Calculated properties

formula	space group	case	method	remark	result	expt.
Zn2Hg4S3Te3	P3m1	-	PET-MAD-S 1.6 (machine-learned potential)	-	compression modulus 48 GPa	-
Cu2InAlO4	C2/m, #12	uniaxially strained by -0.5% along [100]	DFT (PBEsol)	-	average volume per atom 11.7 Å^3/atom	-
HfNbWC3	P3m1, #156	-	r2SCAN meta-GGA	-	average volume per atom 11.3 Å^3/atom	-
Li2SbNbO6	R3, #146	-	revTPSS	doubtful: it includes the strain energy of another functional's geometry	enthalpy of formation -2.06 eV per atom	-
PAsO4	Pnma, #62	ε_biax = -2% in the (100) plane	r2SCAN+D3(BJ)	-	electron effective mass m* 1.18 m_e	-
ZrTiSi4	Amm2, #38	uniaxially strained by +1% along [010]	DFT (PBEsol)	-	N(EF) 0.212 states/eV per atom; uniaxial normal stress (compression negative) 2.102 GPa	-
HfS2	-	2D slab	DFT (PBEsol)	-	ionization energy 6.29 eV	-
Sb2MnFeO6	R3, #146	-	DFT (PBE)	-	net magnetization 0.10 μ_B/atom	-
SbNbS4	P-6m2, #187	-	DFT (PBE)	doubtful: it includes the strain energy of another functional's geometry	enthalpy of formation -0.38 eV per atom	-
Mo2S3Te	P3m1, #156	ε = +1.5% along [0001], all other strain components zero	PBE+D3(BJ)	-	lowest zone-centre optic mode frequency (negative when imaginary) 30.86 1/cm	-
ScGe2SbTe5	P3m1, #156	-	DFT-LDA	doubtful: it includes the strain energy of another functional's geometry	enthalpy of formation -0.39 eV per atom	-
RbNaPtI6	F-43m, #216	-	DFT (PBEsol)	-	lowest zone-centre optic mode frequency (negative when imaginary) -68.72 1/cm	-
half-Heusler ZrPtGe	F-43m	on the lattice of TiPtGe	DFT (PBE)	without LO-TO splitting	highest optical phonon frequency at Γ 247 1/cm	-
PdSb2	Pa-3	-	DFT (PBE)	without LO-TO splitting	highest optical phonon frequency at Γ 181 1/cm	-
SrSbP	P4/nmm, #129	-	SevenNet-l3i5 (machine-learned potential)	without LO-TO splitting	highest optical phonon frequency at Γ 342 1/cm	-
Ge2SbGaTe5	P3m1	-2.4% biaxial strain in the (0001) plane	DFT-LDA	doubtful	near-Fermi-level density of states (DOS, window half-width ≈ 0.2 eV) 0.333 states/eV per atom	-
Rb5AgTe3	P-62m, #189	pressure: 1 GPa	DFT (PBEsol)	-	average volume per atom 43.0 Å^3/atom	-
Cd4SSe3	P3m1	-	AM05	-	average volume per atom 27.8 Å^3/atom	-
Ca3Zn4As4	Immm, #71	-	PET-OMAD-S (machine-learned potential)	-	average volume per atom 20.0 Å^3/atom	-
w-BN	P63mc, #186	uniaxially strained by +0.5% along [0001]	MACE-MPA-0 (machine-learned potential)	-	average volume per atom 5.9 Å^3/atom	unstrained BN (F-43m): volume 5.91 Å³/atom (diffraction)
YLaAl2O6	P-3m1, #164	-	MACE-MPA-0 (machine-learned potential)	-	C44 114.7 GPa; νH 0.389; longitudinal wave speed cL in a polycrystal 6.332 km s⁻¹; transverse sound velocity vt of the polycrystalline aggregate 2.699 km s⁻¹; Debye temperature ΘD from the average sound velocity 387.5 K	-
Cu3GeO4	Cm, #8	pressure: 3 GPa	rev-vdW-DF2	-	average volume per atom 10.6 Å^3/atom	-
W2RuFe3	Ama2, #40	-	MACE-MPA-0 (machine-learned potential)	without LO-TO splitting	highest optical phonon frequency at Γ 319 1/cm	-
W6PtAl	Pm-3, #200	-	PBEsol+SOC	-	near-Fermi-level density of states (DOS, window half-width ≈ 0.2 eV) 0.435 states/eV per atom	-
antifluorite Rb2S	Fm-3m	at 1.5 GPa	WC	-	theoretical minimum vertical band gap 2.568 eV	-
LiMg2Mn3O8	R3m	-2.4% biaxial strain in the (0001) plane	CHGNet 0.3.0 (machine-learned potential)	-	strain energy 6.760 meV atom⁻¹; mean in-plane stress (negative in compression) -4.528 GPa	-
MgSiP2	R-3m, #166	-	DFT (PBEsol)	-	average volume per atom 16.4 Å^3/atom	MgSiP2 (I-42d): volume 20.65 Å³/atom (diffraction)
Fe2Co3Ag3	P4mm	+1.2% uniaxial strain along [100]	EAM (force field)	-	strain energy 0.591 meV atom⁻¹; uniaxial normal stress (compression negative) 1.163 GPa	-
Sn3STe2	P-3m1, #164	uniaxially strained by -1% along [0001]	SevenNet-0 (machine-learned potential)	-	average volume per atom 30.0 Å^3/atom	-
Ag2CrO4	Cmcm, #63	-	DFT (PBEsol)	-	enthalpy of formation -1.06 eV per atom	Ag2CrO4 (Pnma): formation enthalpy -731.5 kJ/mol (298 K, Barin's thermochemical tables)
Al4Te2SeS	P3m1	-	PBE0	-	theoretical band gap 2.25 eV	-
W3MoS4Se4	P3m1	-3% biaxial strain in the (0001) plane	PBE+D3(BJ)	-	strain perpendicular to the (0001) plane 1.112 %	-